DFT results

litharge (PbO) | DFT-LDA | lowest optical phonon at the zone centre (negative if imaginary) 85.91 cm⁻¹
berlinite (AlPO₄), -0.8% (0001) biaxial strain | PBE0@PBE | calculated band gap 8.43 eV; vs observed: unstrained AlPO4 (phase not stated): optical gap 8.1 eV
elpasolite (K₂NaAlF₆), +1.5% (111) biaxial strain | GGA-PBE (remark: without LO-TO splitting) | highest zone-center phonon frequency 542 cm-1; vs observed: unstrained K2NaAlF6 (Fm-3m): highest zone-centre phonon 590 cm⁻¹ (infrared band)
antifluorite Mg2Ge [Fm-3m], at 0.5 GPa | DFT-LDA (remark: doubtful: the gap is so narrow that the bands may be inverted) | mean electron effective mass 0.22 m_e; vs observed: Mg2Ge (Fm-3m) at ambient pressure: electron mass 0.18 m_e
orthorhombic YSc₂In₂N₅ [No. 44], -0.8% (001) biaxial strain | PET-MAD-S 1.6 (machine-learned potential) | energy relative to the unstrained cell 1.933 meV/atom | mean in-plane stress, positive in tension -3.173 GPa
orthorhombic HfMnZn [No. 40] | RPBE | density of states within about 0.4 eV of the Fermi level 0.950 states/eV per atom | spin polarisation near the Fermi level -23.28 % | largest spin moment on one atom 2.722 μB
MgZnO2 [R-3m] | DFT-LDA | lattice constant a 2.974 Å | lattice constant c 14.45 Å | density 5.480 g/cm³ | mean distance to the nearest neighbour 2.088 Å | shortest distance from Zn to its first shell of neighbours 2.116 Å | longest distance from Zn to its first shell of neighbours 2.116 Å
tetragonal BaMg₂PAs [No. 99] | GGA-PBE | lowest optical phonon at the zone centre (negative if imaginary) 74.23 cm⁻¹
monoclinic YScSi₂O₇ [No. 5], biaxially strained by +3.6% in the (001) plane, cell otherwise fixed | GGA-PBEsol | lowest optical phonon at the zone centre (negative if imaginary) 114.1 cm⁻¹ | mean electronic relative permittivity 3.472 | long-wavelength refractive index (mean over directions) 1.863
Sb₂O₂ClBr, two-dimensional structure, uniaxially strained in-plane by +4.8%, normal to a shortest lattice vector | HSE06@PBE | calculated band gap 2.75 eV
rhombohedral ordered AlP₀.₂As₀.₈ [No. 160] | GGA-PBE | mean electron effective mass 0.33 m_e
tetragonal SrAg₂Si₂ [No. 139] | r²SCAN | density of states within about 0.2 eV of the Fermi level 0.279 states/eV per atom
tetragonal CSiO₄ [No. 109], uniaxial [110] strain of -1.2% | PET-OMat-S (machine-learned potential) | energy relative to the unstrained cell 0.481 meV/atom | uniaxial stress, positive in tension -1.295 GPa
orthorhombic ordered InTe₀.₅S₀.₅ [No. 46], -2.4% (001) biaxial strain | GGA-PBEsol | lattice constant a 6.579 Å | lattice constant b 7.933 Å | lattice constant c 8.272 Å | density 5.990 g/cm³ | mean distance to the nearest neighbour 2.769 Å | shortest distance from Te to its first shell of neighbours 2.814 Å
monoclinic ordered Ga₀.₅Al₀.₅P [No. 8], uniaxial [010] strain of -0.75% | GGA-PBE | volume 20.8 Å³/atom
orthorhombic ZrHf₂TiS₈ [No. 21], uniaxial [001] strain of +1% | DFT-LDA | energy relative to the unstrained cell 0.614 meV/atom | uniaxial stress, positive in tension 0.957 GPa
cubic BiSn [No. 225], uniaxial [110] strain of +2% | PET-OMAD-S (machine-learned potential) | volume 30.8 Å³/atom
orthorhombic WMoMnB₂ [No. 65], -0.75% (001) biaxial strain | GGA-PBEsol | net magnetic moment 0.40 μB/atom
hexagonal W₂VN₃ [No. 174] | PET-OMat-S (machine-learned potential) | elastic constant C44 105.3 GPa
tetragonal NaCuF₂ [No. 123] | DFT-LDA (remark: doubtful) | density of states within about 0.2 eV of the Fermi level 0.190 states/eV per atom
orthorhombic VTa₂NbSe₈ [No. 47] | r²SCAN | density of states within about 0.4 eV of the Fermi level 0.497 states/eV per atom | spin polarisation near the Fermi level 29.48 % | largest spin moment on one atom 1.726 μB
trigonal AsAlN₂ [No. 156] | SevenNet-l3i5 (machine-learned potential) (remark: doubtful: it relaxed to a cell whose proportions differ from the given one's by over 8%) | volume 12.8 Å³/atom
NbSSe, two-dimensional structure, strained -3% along both in-plane axes | r²SCAN | density of states within about 0.2 eV of the Fermi level 0.838 states/eV per atom
ordered MoS₀.₅Se₁.₅, two-dimensional structure, strained -1.6% along both in-plane axes | PET-MAD-S 1.6 (machine-learned potential) | energy relative to the unstrained cell 6.763 meV/atom | mean in-plane stress, positive in tension -2.259 N/m